Calculated properties

## zincblende SiGe
r2SCAN meta-GGA results
E_f: 0.02 eV per atom

## Sr2Bi2O4BrCl (space group Amm2)
DFT (PBE) results
average volume per atom: 21.6 Å^3/atom

## tetragonal ZnCd2Se3 (space group I-4m2, no. 119)
HSE06@PBE results
theoretical minimum direct band gap: 1.428 eV
expt.: ZnCd2Se3 (alloy, P63mc): band gap = 1.99 eV (295 K, photoluminescence)

## monoclinic LuYCe2O6 (space group Pm, no. 6)
DFT (PBE) results
average volume per atom: 14.6 Å^3/atom

## Cd2SSe (space group P-4m2)
MACE-MPA-0 (machine-learned potential) results
bulk elastic modulus: 44 GPa

## Bi3SbTe6, 2D sheet
MS2 results
EA: 4.36 eV

## cubic Mn (space group Im-3m, no. 229)
DFT (PBEsol) results
electronic density of states near the Fermi level (within about 0.2 eV): 1.978 states/eV per atom
average v_F: 2.849 10⁵ m/s
degree of spin polarisation around E_F: 40.38 %
single-crystal elastic constant C11: 254.2 GPa
single-crystal elastic constant C12: 237.0 GPa
single-crystal elastic constant C44: 147.2 GPa

## Mg2SnSe3 (space group P-3m1)
HSEsol results
theoretical band-gap energy: 1.13 eV

## alpha-PbO2-type GeO2 (space group Pbcn, no. 60)
r2SCAN+rVV10 results
CBM effective mass: 0.24 m_0

## 2H-GaP, uniaxially strained by +2.4% along [11-20]
vdW-DF-C09 results
E_strain: 4.753 meV atom⁻¹
uniaxial normal stress (compression negative): 2.998 GPa

## MgCdPb2O4 (space group I4mm), +1.6% biaxial strain in the (001) plane, other dimensions held
r2SCAN+rVV10 results
mean nearest-neighbor separation: 2.194 angstrom
shortest Pb nearest-neighbour distance: 2.347 angstrom
longest Pb bond length in the first coordination shell: 2.361 angstrom

## trigonal GeBi4Te7 (space group P-3m1, no. 164)
DFT-LDA results
remark: doubtful: it includes the strain energy of another functional's geometry
E_f: -0.17 eV per atom
expt.: formation enthalpy = -191 kJ/mol, or -0.165 eV/atom

## trigonal Mo7TaN8 (space group P3m1, no. 156)
DFT (PBEsol) results
electronic density of states near the Fermi level (within about 0.4 eV): 0.444 states/eV per atom

## monoclinic AlB4N5 (space group Cm, no. 8)
DFT-LDA results
CBM effective mass: 0.86 m_0

## cubic NbHf3C4 (space group Pm-3m, no. 221)
r2SCAN meta-GGA results
average volume per atom: 12.1 Å^3/atom

## tetragonal Ga2FeMn (space group P4/mmm, no. 123)
PET-OMat-S (machine-learned potential) results
bulk elastic modulus: 99 GPa